Co(NH3)3(CN)3 (R-3): theory against experiment

Volume: calculated: r²SCAN+rVV10 9.27 Å³/atom | experiment: 9.75 Å³/atom (diffraction)